DFT results

Q: What does GFN1-xTB (tight binding) give for CSi<sub>5</sub> (P3m1)?
A: The compression modulus is 92 GPa.

Task: estimate the MACE-MPA-0 (machine-learned potential) result for B<sub>2</sub>BaS<sub>4</sub> (Cc) ((100) in-plane biaxial strain of +2.4%).
Answer: volume 23 A^3/atom
In the lab, unstrained B2BaS4 (Cc) shows a volume of 20.99 Å³/atom (diffraction).